First-principles data

With DFT (PBEsol), we obtain for a two-dimensional structure of NaSbSeTe (-2.4% uniaxial strain along a shortest lattice vector) a unit-cell parameter a of 4.126 Å, a cell length b of 4.318 Å, a ⟨d_NN⟩ of 2.741 Å, a vertical height h between the lowest and highest atoms of 9.589 Å, a shortest bond length from Na to its first coordination sphere of 2.986 Å and a longest Na–neighbour distance in the first coordination sphere of 3.300 Å.

With DFT (PBE), we obtain for BaCoP (P2₁3) a unit-cell parameter a of 6.309 Å.

With DFT (PBE), we obtain for CuGaW₂O₈ (P2) (-3% uniaxial strain along [100]) a unit-cell parameter a of 4.528 Å, a cell length b of 5.788 Å, a unit-cell parameter c of 5.030 Å, a crystal density of 7.922 g/cm³, a ⟨d_NN⟩ of 1.901 Å and a shortest bond length from O to its first coordination sphere of 1.825 Å.

Calculations on Pb2SSe (P4/nmm) (+0.75% biaxial strain in the (001) plane) with DFT (r2SCAN) yield a unit-cell parameter a of 4.331 Å, a unit-cell parameter c of 12.16 Å, a crystal density of 7.654 g/cm³, a ⟨d_NN⟩ of 2.994 Å, a shortest bond length from S to its first coordination sphere of 2.955 Å and a longest S–neighbour distance in the first coordination sphere of 3.062 Å.

Calculations on TlCrTaO₆ (Ima2) with PBE+U yield a unit-cell parameter a of 7.260 Å, a cell length b of 9.093 Å and a unit-cell parameter c of 8.807 Å.

Calculations on ScBP2 (P-3m1) (at 2.5 GPa) with DFT (r2SCAN) yield a unit-cell parameter a of 3.272 Å, a unit-cell parameter c of 12.77 Å, a crystal density of 3.302 g/cm³, a ⟨d_NN⟩ of 2.239 Å, a shortest bond length from B to its first coordination sphere of 1.983 Å and a longest B–neighbour distance in the first coordination sphere of 1.983 Å.

When GeTe (R3m) is measured, a = 4.19, c = 10.6 Å (rhombohedrally distorted NaCl type) and the density is 6.29 g/cm³ (rhombohedral, low-temperature, x-ray density). With DFT (PBE), we obtain for alpha-GeTe a unit-cell parameter a of 4.219 Å, a unit-cell parameter c of 10.86 Å, a crystal density of 5.957 g/cm³, a ⟨d_NN⟩ of 2.847 Å, a shortest bond length from Ge to its first coordination sphere of 2.847 Å and a longest Ge–neighbour distance in the first coordination sphere of 2.847 Å.

Calculations on ZrWFe₂Si₂ (Pm) with DFT (PBE) yield a unit-cell parameter a of 6.349 Å, a cell length b of 3.692 Å, a unit-cell parameter c of 10.60 Å and a β (conventional cell) of 90.70 degrees.

Calculations on HfZr₃Se₈ (P-43m) (at 1 GPa) with DFT (PBEsol) yield a unit-cell parameter a of 6.501 Å, a crystal density of 6.551 g/cm³, a ⟨d_NN⟩ of 2.650 Å, a shortest bond length from Hf to its first coordination sphere of 2.569 Å, a longest Hf–neighbour distance in the first coordination sphere of 2.569 Å and a dilatation ΔV/V of -1.081 %.

As measured, CdAs (Pbca) has a = 5.993, b = 7.819, c = 8.011 Å (powder, X-ray diffraction, on the paper's own axes) and a density of 6.63 g/cm³ (orthorhombic). Calculations on CdAs (Pbca) with DFT (PBEsol) yield a unit-cell parameter a of 5.961 Å, a cell length b of 7.819 Å, a unit-cell parameter c of 8.022 Å, a crystal density of 6.656 g/cm³, a ⟨d_NN⟩ of 2.544 Å and a shortest bond length from Cd to its first coordination sphere of 2.631 Å.

In the lab, LiI (Fm-3m) shows a density of 4.06 g/cm³ (298 K). In the lab, LiI (P63mc) shows a = 4.514, c = 7.311 Å (film, X-ray diffraction). With DFT (PBEsol), we obtain for hexagonal LiI a unit-cell parameter a of 4.495 Å, a unit-cell parameter c of 7.265 Å, a crystal density of 3.496 g/cm³, a ⟨d_NN⟩ of 2.742 Å, a shortest bond length from I to its first coordination sphere of 2.742 Å and a longest I–neighbour distance in the first coordination sphere of 2.747 Å.

Calculations on Fe₃Co₂Ni₇ (P-4m2) with DFT (PBEsol) yield a unit-cell parameter a of 3.502 Å, a unit-cell parameter c of 10.36 Å, a crystal density of 9.101 g/cm³ and a ⟨d_NN⟩ of 2.451 Å.

With DFT (PBE), we obtain for Nb₂Co₃Ag (R-3m) (-1.5% uniaxial strain along [1-100]) a unit-cell parameter a of 4.807 Å, a unit-cell parameter c of 12.65 Å, a crystal density of 9.165 g/cm³, a ⟨d_NN⟩ of 2.553 Å, a shortest bond length from Nb to its first coordination sphere of 2.794 Å and a longest Nb–neighbour distance in the first coordination sphere of 3.109 Å.

Experimentally, unstrained NaRuO2 (R-3m) has a = 3.018, c = 16.493 Å (diffraction). With DFT (PBE), we obtain for O3-type NaRuO₂ (-1.5% uniaxial strain along [0001]) a unit-cell parameter a of 3.118 Å, a unit-cell parameter c of 15.74 Å, a crystal density of 5.866 g/cm³, a ⟨d_NN⟩ of 2.167 Å, a shortest bond length from O to its first coordination sphere of 2.098 Å and a longest O–neighbour distance in the first coordination sphere of 2.098 Å.

With DFT (r2SCAN), we obtain for Ba₂SnPbO₆ (P4/mmm) (at 4 GPa) a unit-cell parameter a of 4.176 Å, a unit-cell parameter c of 8.366 Å, a crystal density of 7.927 g/cm³, a ⟨d_NN⟩ of 2.236 Å, a shortest bond length from Ba to its first coordination sphere of 2.924 Å and a longest Ba–neighbour distance in the first coordination sphere of 2.987 Å.

With DFT (PBE), we obtain for LiAgB₂Si₂ (P-3m1) a unit-cell parameter a of 3.432 Å, a unit-cell parameter c of 7.990 Å, a crystal density of 3.924 g/cm³, a ⟨d_NN⟩ of 2.250 Å, a shortest bond length from Ag to its first coordination sphere of 2.873 Å and a longest Ag–neighbour distance in the first coordination sphere of 2.943 Å.